Calculated properties

r²SCAN gives MnAg3 in No. 139 (remark: not the ground state) a mean density of states in a window of roughly ±0.2 eV centred on EF of 0.367 states/eV per atom, a spin polarization around the Fermi energy of -21.86 % and a maximum local spin moment of 4.486 μ_B.

HISS predicts that Mn3Sn in No. 194 (+1.2% shear strain between [0001] and [1-100]) has a mean density of states in a window of roughly ±0.2 eV centred on EF of 0.391 states/eV per atom, a spin polarization around the Fermi energy of -36.96 % and a maximum local spin moment of 3.780 μ_B. Experiment gives unstrained Mn3Sn (P63/mmc) an ordered moment of 3 μB (for Mn, by neutron diffraction).

mBJ gives KAlTe2 in P42/m a calculated bandgap energy of 2.88 eV.

r²SCAN gives Hf4AuCu2Ga in No. 166 a mean density of states in a window of roughly ±0.2 eV centred on EF of 0.833 states/eV per atom, an arithmetic mean of the Voigt and Reuss shear moduli of 31.63 GPa, an E_VRH of 88.33 GPa, a second-order elastic constant C11 of 195.8 GPa, a second-order elastic constant C12 of 124.2 GPa and a second-order elastic constant C13 of 106.0 GPa.

HSE predicts that V3Se2Te4 in No. 187 has a magnetization M of 0.34 Bohr magnetons per atom.

LDA+SOC gives Ni3AuIn2 in No. 191 a calculated bandgap energy of 0.00 eV.

r²SCAN predicts that TaFe2Al in No. 123 (on the lattice of VFe2Al) has a calculated bandgap energy of 0.00 eV.

SG4 gives Ag2ZnSiS2Te2 in No. 42 a mean density of states in a window of roughly ±0.4 eV centred on EF of 0.074 states/eV per atom.

MS1 gives BaMoSe3 in No. 194 (at 3 GPa) a V/N of 24.9 Å³/atom.

SevenNet-0 (machine-learned potential) predicts that NbSn3S5Se3 in No. 8 has an arithmetic mean of the Voigt and Reuss shear moduli of 12.84 GPa, an E_VRH of 33.22 GPa, a Poisson's ratio (Hill) of 0.294, a polycrystalline longitudinal sound velocity of 3.078 km s⁻¹, a transverse acoustic velocity vT in polycrystalline form of 1.664 km s⁻¹ and a Debye temperature derived from elastic moduli of 188.4 K.

r2SCAN+D3(BJ) gives C26H10F4S4 in No. 14 (at 1 GPa) a distance from sulfur to the furthest atom in its first coordination sphere of 1.759 Å.

PET-MAD-S 1.6 (machine-learned potential) predicts that Li3PdGa2Al3 in No. 189 has a B0 of 64 GPa.

DFT-LDA predicts that Fe5Ge in No. 164 has a mean density of states in a window of roughly ±0.2 eV centred on EF of 0.820 states/eV per atom, a spin polarization around the Fermi energy of -22.09 % and a maximum local spin moment of 2.337 μ_B.

N12-SX gives α-MoB2 a mean density of states in a window of roughly ±0.2 eV centred on EF of 0.395 states/eV per atom and a ⟨vF⟩ of 8.075 10⁵ m/s.

r²SCAN gives Sr2Pt4SnGeSi2 in P-4m2 (at 8 GPa) a ΔV/V of -5.751 %.

HSE gives Ru4CoAu4 in No. 139 (-3.6% biaxial strain in the (100) plane, other dimensions held) a calculated bandgap energy of 0.00 eV.

SCAN+rVV10 gives Hf2Ti2MoIr3 in I-4m2 (-0.5% biaxial strain in the (001) plane) (remark: doubtful: the average over energy may be far from the value at the Fermi level itself, and can even change the other way) a mean density of states in a window of roughly ±0.2 eV centred on EF of 0.451 states/eV per atom.

HSE predicts that RhNiCuAl in No. 47 has a mean density of states in a window of roughly ±0.2 eV centred on EF of 0.223 states/eV per atom and a ⟨vF⟩ of 6.678 10⁵ m/s.

PET-MAD-S 1.6 (machine-learned potential) predicts that Nb3W7 in No. 12 has an E_form of -0.03 eV/atom.

GGA-PBEsol gives Cd6S2SeTe3 in No. 8 (-2% biaxial strain in the (001) plane) a strain energy Es of 4.278 meV per atom and an average in-plane stress (σxx + σyy)/2 (tensile > 0) of -1.132 GPa.

DD-PBE0 gives Sr2ZrSnO6 in P21/c a calculated bandgap energy of 6.44 eV.

MACE-MPA-0 (machine-learned potential) gives Bi2TeO6 in No. 64 an E_form of -1.33 eV/atom.

r²SCAN gives Sc3TiPd4 in No. 139 (+2% biaxial strain in the (001) plane, other dimensions held) a mean density of states in a window of roughly ±0.2 eV centred on EF of 0.854 states/eV per atom, a strain energy Es of 11.05 meV per atom and an average in-plane stress (σxx + σyy)/2 (tensile > 0) of 5.186 GPa.

GGA-PBEsol gives Mg2FeTaN4 in P2/m (remark: not the ground state) a calculated density of 7.425 g/cc, a ⟨dNN⟩ of 2.082 Å, a lattice parameter a of 5.030 Å, a cell length b of 3.022 Å, a c lattice constant of 5.318 Å and a conventional unit-cell parameter β of 109.2 degrees.